Computed values

LaIrSi (space group P2_13), at p = 0.5 GPa / PET-OMat-S (machine-learned potential) / V/N: 22 Å³/atom; vs lab value: LaIrSi (P213) at ambient pressure: volume 21.47 Å³/atom (diffraction)
SrCaF4 (space group P4/mmm), -3% biaxial strain in the (001) plane / HSE06 (remark: doubtful) / strain energy per atom: 13.73 meV/atom
NiPd4In (space group Cmmm), at p = 3 GPa / r²SCAN+rVV10 / net magnetic moment μ: 0.2 μ_B/atom
LaPdCuCd (space group R3m) / PET-OMat-S (machine-learned potential) / formation energy: -0.4 eV/atom
Be4Zn2Se5Te (space group P3m1) / LDA / calculated lowest direct bandgap: 1.722 eV
Ca2LiGe3Al4 (space group P-4m2) / rVV10+SOC (remark: doubtful: it includes the strain energy of another functional's geometry) / formation energy: -0.2 eV/atom
lead zinc tungstate (Pb2ZnWO6) (space group I4/m) / r2SCAN / ρ_calc: 9.839 g cm⁻³ / average nearest-neighbor distance: 2.085 Å / cell length a: 5.616 Å / c lattice constant: 8.130 Å / average distance from the Pb site to its 12 nearest neighbors: 2.839 Å
hafnium silicate (HfSiO4) (space group I4_1/amd), -1% (001) biaxial strain / PBEsol / V/N: 11 Å³/atom; vs lab value: unstrained HfSiO4 (I41/amd): volume 10.73 Å³/atom (diffraction)
LaCuAuGe2 (space group I-4m2) / PBEsol+D3(BJ) / formation energy: -0.6 eV/atom
C4H10N2O4 (space group P2_12_12_1), -1.5% (001) biaxial strain / r²SCAN+D3(BJ) / CBM effective mass: 3.23 m_e
Hg4Te2SSe (space group Cm) / Stillinger-Weber (force field) / V/N: 30 Å³/atom
LaCoNiAs2 (space group P4/nmm) / r2SCAN / formation energy: -0.9 eV/atom
W (space group Fd-3m), +2.25% biaxial strain in the (001) plane, other dimensions held / vdW-DF3-opt2 / N(E) within ~0.2 eV of EF: 1.436 states/eV per atom / strain energy per atom: 26.59 meV/atom / average of the two in-plane principal stresses (tension taken as positive): 11.75 GPa
TaSn2Pt2S10 (space group C2/m), on the lattice of TaSn2Pt2Se10 / rev-vdW-DF2 / N(E) within ~0.4 eV of EF: 0.290 states/eV per atom
C4H5N3Se (space group P-1) / r²SCAN+D3(BJ) (remark: doubtful) / hole conductivity effective mass (directional harmonic mean): 3.733 m_e
YSc2In2N5 (space group R3m), uniaxially strained by +1.5% along [0001] / PBEsol / V/N: 12 Å³/atom
YAlB2O6 (space group R-3) / WC / calculated lowest direct bandgap: 5.586 eV
Sr4Li3AgTe4F4 (space group I-42m) / r2SCAN / cell length a: 6.120 Å / c lattice constant: 19.03 Å / ρ_calc: 4.966 g cm⁻³ / average nearest-neighbor distance: 2.642 Å / shortest bond length from Li to its first coordination sphere: 2.753 Å / maximum distance from Li to its first-shell neighbors: 3.060 Å
copper germanium selenide (Cu2GeSe3) (space group Cmc2_1), -1% (010) biaxial strain / PBEsol (remark: doubtful: the gap is so narrow that the bands may be crossed or inverted) / calculated band-gap energy: 0.1 eV; vs lab value: unstrained Cu2GeSe3 (monoclinic): band gap 0.78 eV
ZrSSe, two-dimensional (2D) nanosheet / LDA (remark: doubtful) / E_vac − E_CBM: 5.9 eV
Pt3PdSe8 (space group R-3m) / r²SCAN+D3(BJ) / cell length a: 7.378 Å / c lattice constant: 17.08 Å / ρ_calc: 8.189 g cm⁻³ / average nearest-neighbor distance: 2.506 Å / shortest bond length from Pt to its first coordination sphere: 2.505 Å / maximum distance from Pt to its first-shell neighbors: 2.507 Å
bismuth oxyselenide (Bi2O2Se) (space group I4/mmm), uniaxial [100] strain of +1.5%, laterally clamped / OFR2 / calculated band-gap energy: 0.4 eV
Fe2Pt3Pd7 (space group C2/m) / SevenNet-l3i5 (machine-learned potential) / formation energy: -0.1 eV/atom
HfMn2Ga5 (space group I4/mmm), spins alternating (100) planes / r2SCAN / net magnetic moment μ: 0.0 μ_B/atom